First-principles data

crystal; space group; system; theory; remark; result; experiment
Hg5SSe4; I-4m2; -; r2SCAN; -; cell volume per atom 29 Å³ per atom; -
TaTiMoS6; P3m1; -; rVV10; -; formation energy per atom -1.1 eV per atom; -
Cu2CdSnS2Se2; Fmm2, #42; -; LDA; doubtful: it includes the strain energy of another functional's geometry; formation energy per atom -0.4 eV per atom; -
W2RuNi; Pmm2; -; HSE06; -; "N(E) within ~0.2 eV of E_F 0.631 states/eV per atom; mean magnitude of the group velocity on the Fermi surface 4.374 10⁵ m/s"; -
LuInW2O8; P-3m1, #164; -; PET-OMat-S (machine-learned potential); -; bulk modulus K 30 GPa; -
InGa2BSb4; R3m, #160; -; r2SCAN; -; formation energy per atom 0.1 eV per atom; -
BiSbSe2Te; P21/m; -; BEEF-vdW; -; bulk modulus K 13 GPa; BiSbSe2Te (alloy, R-3m): bulk modulus = 46.5 GPa (high-pressure X-ray diffraction)
Nb2MoCo; P4/mmm; -; r2SCAN+rVV10; -; net spin moment 0.3 μB per atom; -
Sn4SeS5; Pm; -; optPBE-vdW; -; cell volume per atom 25 Å³ per atom; -
BeZnS2; I-42d, #122; -; PBEsol; -; formation energy per atom -1.0 eV per atom; -
CsNaLiTaS4; I-4, #82; at 4 gigapascals; r2SCAN; -; "lattice parameter a 6.834 Å; c 8.441 Å; volumetric mass density 3.977 g/cc; average nearest-neighbor distance 2.476 Å; minimum first-shell distance around S 2.263 Å; longest center-to-vertex distance in the S coordination polyhedron 2.456 Å"; -
Ga4BAs5; R3m; -0.5% uniaxial strain along [11-20]; HSE06; -; calculated energy gap 0.6 eV; -
YAgSSe; Cmm2, #35; uniaxial [010] strain of +1.5%; r2SCAN+D3(BJ)-ATM; -; "strain energy E_s 1.451 meV/atom; uniaxial stress σ (positive in tension) 1.349 GPa"; -
In2Al3GaAs4P2; Cm, #8; -; PET-OMat-S+D3(BJ) (machine-learned potential); -; softest optical mode frequency at q = 0 (negative if unstable) 25.24 1/cm; -
WRhCu4; F-43m, #216; -; SOGGA; -; formation energy per atom 0.1 eV per atom; -
Nb4V2CN5; P3m1, #156; -; HSE06; doubtful: it includes the strain energy of another functional's geometry; formation energy per atom -1.1 eV per atom; -
AgBGeO4; I-4, #82; -; PBEsol; -; "polycrystalline shear modulus in the Voigt-Reuss-Hill approximation 39.19 GPa; E_Hill 104.2 GPa; elastic stiffness c11 161.0 GPa; elastic stiffness c12 79.04 GPa; elastic stiffness c13 82.29 GPa"; -
Sr2CaGaN3; P4/mmm, #123; shear strain of +5.4% between the [110] and [001] directions; PBEsol; -; softest optical mode frequency at q = 0 (negative if unstable) 50.32 1/cm; -
Li4BaSb2; R-3m, #166; -; SCAN+rVV10; -; electron effective mass m* 0.40 m_e; -
AgGaTe2O8; C2/m, #12; lattice fixed to that of AgInTe2O8; HSE06; without LO-TO splitting; top zone-centre optical mode 866 1/cm; -
Y2FeZnC; P4/mmm, #123; -; r2SCAN; -; "lattice parameter a 4.956 Å; c 3.635 Å; volumetric mass density 5.784 g/cc; average nearest-neighbor distance 2.333 Å; minimum first-shell distance around Fe 1.818 Å; longest center-to-vertex distance in the Fe coordination polyhedron 1.818 Å"; -
Zn2GeTe4; I-42m; +0.75% uniaxial strain along [100]; HSE06; -; cell volume per atom 31 Å³ per atom; -
Ga3Al2N2P3; R3m, #160; -; SevenNet-l3i5 (machine-learned potential); -; cell volume per atom 17 Å³ per atom; -
LiIBr2; P63/mmc; -; HISS; -; calculated energy gap 2.3 eV; -
InAl2PAs2; Immm, #71; -; r2SCAN+SOC; -; calculated energy gap 0.0 eV; -
Sb4AlNAs4; I-4, #82; -; r2SCAN; -; softest optical mode frequency at q = 0 (negative if unstable) 58.80 1/cm; -
Ca4MnFeN4; Cm, #8; -; PBEsol; not the ground state; "avg. distance from Fe to its 3 NNs 1.841 Å; avg. distance from Mn to its 3 NNs 1.790 Å"; -
MgTi2Au3; P4/mmm; -; mBEEF; doubtful; net spin moment 0.4 μB per atom; -
Ag2AuTlTiO4; P-42m, #111; -; mBEEF; -; formation energy per atom -1.0 eV per atom; -
Al3B2Sb5; R3m, #160; -; PBE0+SOC; -; calculated direct gap E_g,dir 0.702 eV; -
Li4SO3H4; Pm, #6; -; PBEsol; -; electron effective mass m* 0.51 m_e; -
Ti2NiAu; P4mm, #99; -; r2SCAN; without LO-TO splitting; top zone-centre optical mode 300 1/cm; -